Relaxed structures from a DFT study of interstitial B in HfS2 (P-3m1)

They can include metastable forms and reference structures, such as a clean host or a free molecule. Learned potentials proposed many of the starting structures, and made any amorphous part.

A periodic cell (BHf18S36, charge +1), relaxed in r2SCAN+rVV10 with forces of up to 0.10 eV/Å left:
55
Lattice="10.8913 0 0 5.4457 9.4321 0 0 0 11.7602" pbc="T T T"
Hf 3.668 6.344 0.007
Hf 7.267 6.208 0.059
Hf 5.469 9.292 0.173
Hf 9.055 9.299 0.157
B 1.823 1.528 0.58
S 12.694 5.218 1.345
S 3.409 2.149 1.364
S 7.263 2.098 1.41
S 11.11 2.112 1.392
S 5.402 5.141 1.437
S 9.118 5.135 1.429
S 10.917 8.35 1.506
S 14.478 8.352 1.508
S 7.242 8.15 1.578
S 10.894 4.188 4.449
S 1.823 1.038 4.459
S 5.443 1.047 4.455
S 9.083 1.045 4.455
S 3.631 4.183 4.453
S 7.268 4.191 4.456
S 5.448 7.332 4.458
S 9.082 7.327 4.457
S 12.711 7.327 4.452
Hf 1.814 3.141 5.882
Hf 5.453 3.146 5.89
Hf 9.081 3.143 5.89
Hf 3.633 6.282 5.885
Hf 7.265 6.288 5.889
Hf 10.897 6.283 5.886
Hf 5.45 9.425 5.895
Hf 9.082 9.419 5.896
Hf 12.708 9.422 5.89
S 3.631 2.089 7.323
S 7.266 2.086 7.322
S 10.896 2.089 7.329
S 5.452 5.242 7.319
S 9.076 5.24 7.32
S 12.71 5.234 7.319
S 7.263 8.381 7.337
S 10.896 8.374 7.327
S 14.526 8.377 7.323
S 3.8 4.319 10.168
S 10.726 4.32 10.184
S 7.252 4.119 10.301
S 12.71 7.341 10.324
S 5.365 0.963 10.387
S 9.146 0.963 10.394
S 5.494 7.328 10.372
S 9.016 7.335 10.372
S 1.797 1.112 10.473
Hf 12.723 3.551 11.316
Hf 5.461 3.106 11.706
Hf 9.064 3.096 11.702
Hf 10.854 6.34 11.75
Hf 12.696 9.416 11.746

A periodic cell (BHf18S36, charge +1, atomic moments summing to 1.3 μB), relaxed in r2SCAN+rVV10 with forces of up to 0.16 eV/Å left:
55
Lattice="10.8913 0 0 5.4457 9.4321 0 0 0 11.7602" pbc="T T T"
Hf 7.264 6.235 0.086
Hf 5.376 9.263 0.118
Hf 9.128 9.277 0.097
B 1.827 1.507 0.632
S 3.413 2.106 1.416
S 7.255 2.092 1.412
S 11.123 2.077 1.43
S 5.394 5.161 1.432
S 9.121 5.158 1.43
S 12.699 5.22 1.377
S 7.248 8.231 1.544
S 10.928 8.343 1.502
S 14.462 8.336 1.498
S 1.819 1.035 4.467
S 5.447 1.046 4.455
S 9.084 1.046 4.453
S 3.634 4.186 4.454
S 7.265 4.187 4.455
S 10.894 4.186 4.454
S 5.449 7.331 4.457
S 9.081 7.332 4.46
S 12.71 7.328 4.454
Hf 1.818 3.14 5.884
Hf 5.451 3.142 5.891
Hf 9.078 3.141 5.891
Hf 3.635 6.284 5.886
Hf 7.264 6.286 5.888
Hf 10.895 6.282 5.887
Hf 5.444 9.422 5.897
Hf 9.084 9.422 5.898
Hf 12.711 9.423 5.89
S 3.632 2.09 7.328
S 7.264 2.086 7.324
S 10.896 2.088 7.327
S 5.451 5.239 7.319
S 9.076 5.238 7.319
S 12.712 5.236 7.318
S 7.263 8.38 7.334
S 10.899 8.376 7.326
S 14.522 8.376 7.327
S 3.783 4.302 10.176
S 10.743 4.297 10.181
S 7.26 4.137 10.311
S 5.493 7.331 10.336
S 9.024 7.322 10.335
S 12.713 7.349 10.305
S 5.393 0.992 10.368
S 9.138 0.99 10.366
S 1.797 1.101 10.524
Hf 12.717 3.575 11.353
Hf 5.47 3.12 11.716
Hf 9.043 3.109 11.715
Hf 3.656 6.327 11.741
Hf 10.862 6.331 11.738
Hf 12.693 9.407 11.734

A periodic cell (BHf18S36, charge -1), relaxed in r2SCAN+rVV10 with forces of up to 0.17 eV/Å left:
55
Lattice="10.8913 0 0 5.4457 9.4321 0 0 0 11.7602" pbc="T T T"
Hf 7.274 6.196 0.055
Hf 8.999 9.281 0.135
Hf 5.518 9.288 0.161
B 1.831 1.501 0.577
S 3.429 2.127 1.377
S 7.251 2.096 1.412
S 11.104 2.099 1.402
S 5.386 5.137 1.421
S 9.135 5.137 1.42
S 12.694 5.259 1.422
S 10.909 8.361 1.498
S 14.486 8.353 1.496
S 7.238 8.086 1.596
S 9.087 1.048 4.449
S 1.816 1.043 4.459
S 5.452 1.052 4.454
S 3.638 4.192 4.455
S 7.267 4.189 4.452
S 10.893 4.189 4.452
S 5.45 7.334 4.456
S 9.078 7.335 4.458
S 12.715 7.333 4.456
Hf 1.819 3.139 5.882
Hf 5.448 3.144 5.891
Hf 9.08 3.139 5.893
Hf 3.634 6.285 5.884
Hf 7.265 6.284 5.893
Hf 10.895 6.284 5.884
Hf 5.447 9.423 5.897
Hf 9.084 9.427 5.89
Hf 12.711 9.425 5.886
S 3.632 2.091 7.329
S 7.258 2.086 7.32
S 10.899 2.091 7.328
S 5.446 5.24 7.316
S 9.078 5.239 7.318
S 12.709 5.237 7.318
S 7.268 8.382 7.33
S 10.896 8.379 7.325
S 14.519 8.379 7.322
S 3.762 4.324 10.191
S 10.744 4.313 10.194
S 7.257 4.104 10.288
S 5.505 7.33 10.348
S 9.012 7.324 10.329
S 12.715 7.369 10.314
S 5.369 0.962 10.384
S 9.156 0.97 10.385
S 1.799 1.157 10.434
Hf 12.711 3.569 11.419
Hf 5.444 3.096 11.697
Hf 9.073 3.083 11.709
Hf 10.859 6.344 11.74
Hf 14.552 6.35 11.754
Hf 12.694 9.419 11.757

A periodic cell (BHf18S36, charge +1), relaxed in HSE06:
55
Lattice="10.8913 0 0 5.4457 9.4321 0 0 0 11.7602" pbc="T T T"
Hf 3.671 6.352 0.009
Hf 7.267 6.204 0.057
Hf 5.479 9.288 0.187
Hf 9.041 9.298 0.173
B 1.821 1.535 0.58
S 12.699 5.217 1.342
S 7.26 2.1 1.405
S 11.107 2.112 1.389
S 3.407 2.151 1.361
S 5.402 5.141 1.432
S 9.122 5.133 1.42
S 10.922 8.353 1.515
S 14.473 8.353 1.515
S 7.243 8.135 1.585
S 10.894 4.187 4.45
S 1.822 1.039 4.461
S 5.443 1.044 4.46
S 9.083 1.043 4.459
S 3.631 4.183 4.455
S 7.268 4.189 4.459
S 5.449 7.331 4.459
S 9.079 7.327 4.456
S 12.71 7.325 4.453
Hf 1.813 3.141 5.881
Hf 5.451 3.144 5.889
Hf 9.082 3.143 5.889
Hf 3.634 6.282 5.884
Hf 7.265 6.287 5.889
Hf 10.894 6.282 5.883
Hf 5.451 9.424 5.895
Hf 9.08 9.417 5.895
Hf 12.709 9.42 5.888
S 3.63 2.088 7.319
S 7.267 2.086 7.318
S 10.896 2.088 7.325
S 5.452 5.241 7.317
S 9.078 5.239 7.318
S 12.709 5.236 7.315
S 7.263 8.379 7.334
S 10.896 8.373 7.322
S 14.526 8.376 7.319
S 3.808 4.331 10.164
S 10.715 4.327 10.183
S 7.252 4.124 10.295
S 12.714 7.342 10.327
S 5.358 0.957 10.397
S 9.156 0.955 10.403
S 5.499 7.33 10.37
S 9.015 7.336 10.374
S 1.795 1.115 10.474
Hf 12.723 3.553 11.306
Hf 5.459 3.106 11.699
Hf 9.062 3.094 11.697
Hf 12.697 9.418 11.748
Hf 10.858 6.348 11.755

A periodic cell (BHf18S36, charge +1), relaxed in DD-RSH-CAM:
55
Lattice="10.8913 0 0 5.4457 9.4321 0 0 0 11.7602" pbc="T T T"
Hf 3.672 6.352 0.01
Hf 7.266 6.204 0.058
Hf 5.474 9.285 0.189
Hf 9.046 9.295 0.175
B 1.821 1.534 0.584
S 12.7 5.214 1.344
S 7.26 2.101 1.407
S 11.11 2.116 1.39
S 3.404 2.154 1.362
S 5.402 5.141 1.438
S 9.123 5.132 1.423
S 10.926 8.352 1.521
S 14.47 8.353 1.523
S 7.242 8.137 1.59
S 10.894 4.186 4.448
S 1.821 1.038 4.457
S 5.444 1.044 4.454
S 9.083 1.043 4.454
S 3.632 4.183 4.451
S 7.266 4.187 4.455
S 5.45 7.331 4.455
S 9.079 7.33 4.453
S 12.71 7.327 4.45
Hf 1.816 3.14 5.881
Hf 5.451 3.142 5.889
Hf 9.081 3.142 5.889
Hf 3.634 6.283 5.884
Hf 7.265 6.285 5.888
Hf 10.894 6.282 5.883
Hf 5.449 9.424 5.895
Hf 9.081 9.42 5.896
Hf 12.709 9.422 5.888
S 3.631 2.089 7.325
S 7.266 2.086 7.323
S 10.896 2.089 7.328
S 5.451 5.24 7.32
S 9.078 5.238 7.321
S 12.709 5.235 7.319
S 7.264 8.379 7.335
S 10.896 8.374 7.325
S 14.525 8.377 7.323
S 3.812 4.335 10.158
S 10.71 4.33 10.177
S 7.251 4.127 10.29
S 12.716 7.342 10.323
S 5.357 0.956 10.393
S 9.157 0.953 10.398
S 5.5 7.33 10.366
S 9.014 7.335 10.371
S 1.795 1.113 10.479
Hf 12.724 3.555 11.299
Hf 5.458 3.106 11.698
Hf 9.062 3.093 11.695
Hf 12.698 9.418 11.748
Hf 10.859 6.348 11.755

A periodic cell (BHf18S36, charge +1, net moment 2 μB), relaxed in DD-RSH-CAM with forces of up to 0.11 eV/Å left:
55
Lattice="10.8913 0 0 5.4457 9.4321 0 0 0 11.7602" pbc="T T T"
Hf 1.859 3.157 0.047
Hf 5.41 3.157 0.019
Hf 3.637 6.252 0.026
Hf 7.278 6.283 0.003
Hf 10.894 6.278 0.016
Hf 9.079 9.423 0.007
S 9.084 5.168 1.396
S 7.214 8.405 1.386
S 10.96 8.412 1.377
B 9.096 1.05 1.544
S 7.461 1.949 1.545
S 10.709 1.967 1.54
S 3.654 2.079 1.482
S 5.455 5.235 1.464
S 12.723 5.249 1.483
S 14.513 8.617 1.541
S 9.092 7.336 4.445
S 1.824 1.043 4.464
S 5.47 1.044 4.46
S 9.092 1.047 4.507
S 3.646 4.191 4.455
S 7.282 4.184 4.46
S 10.903 4.186 4.462
S 5.461 7.344 4.463
S 12.724 7.343 4.46
Hf 1.835 3.145 5.898
Hf 5.457 3.144 5.896
Hf 9.092 3.156 5.927
Hf 3.645 6.282 5.897
Hf 7.281 6.287 5.887
Hf 10.904 6.289 5.886
Hf 5.474 9.424 5.931
Hf 9.094 9.428 5.889
Hf 12.708 9.422 5.924
S 3.647 2.089 7.332
S 7.269 2.098 7.341
S 10.916 2.101 7.344
S 5.466 5.24 7.33
S 12.717 5.242 7.332
S 9.094 5.254 7.341
S 7.292 8.374 7.341
S 10.896 8.375 7.343
S 14.536 8.373 7.343
S 9.101 1.056 10.169
S 1.863 1.104 10.29
S 5.423 1.109 10.296
S 7.22 4.197 10.301
S 10.966 4.192 10.297
S 5.442 7.274 10.3
S 9.094 7.332 10.329
S 12.75 7.268 10.301
S 3.638 4.197 10.357
Hf 12.688 9.412 11.536
Hf 9.093 3.177 11.567
Hf 5.493 9.414 11.558

A periodic cell (BHf18S36, charge +1), relaxed in DD-RSH-CAM:
55
Lattice="10.8913 0 0 5.4457 9.4321 0 0 0 11.7602" pbc="T T T"
Hf 3.646 6.266 0.043
Hf 10.88 6.295 0.047
Hf 9.087 9.401 0.035
Hf 1.812 3.132 0.105
Hf 5.443 3.151 0.058
Hf 7.3 6.298 0.055
B 9.102 1.049 1.343
S 9.089 5.137 1.383
S 7.19 8.433 1.377
S 10.988 8.433 1.377
S 10.734 1.988 1.542
S 3.657 2.08 1.491
S 5.461 5.242 1.484
S 12.721 5.257 1.491
S 7.466 1.976 1.567
S 14.536 8.599 1.562
S 9.092 7.336 4.448
S 1.826 1.041 4.462
S 5.466 1.042 4.458
S 9.091 1.046 4.5
S 3.647 4.189 4.452
S 7.282 4.187 4.459
S 10.9 4.188 4.46
S 5.463 7.343 4.46
S 12.719 7.343 4.456
Hf 1.833 3.145 5.894
Hf 5.46 3.143 5.894
Hf 9.091 3.15 5.919
Hf 3.645 6.285 5.888
Hf 7.28 6.287 5.888
Hf 10.906 6.288 5.888
Hf 5.468 9.427 5.922
Hf 9.094 9.43 5.89
Hf 12.712 9.425 5.918
S 3.645 2.093 7.333
S 7.266 2.099 7.337
S 10.918 2.102 7.338
S 5.46 5.239 7.327
S 9.093 5.248 7.339
S 12.72 5.24 7.329
S 7.285 8.377 7.341
S 10.9 8.377 7.342
S 14.535 8.368 7.337
S 9.081 1.043 9.975
S 5.432 1.112 10.334
S 7.201 4.188 10.325
S 5.425 7.269 10.317
S 9.088 7.329 10.345
S 12.758 7.274 10.329
S 1.866 1.118 10.35
S 3.632 4.177 10.408
S 10.984 4.189 10.354
Hf 7.328 0.024 11.531
Hf 10.832 0.024 11.514
Hf 9.079 3.062 11.519
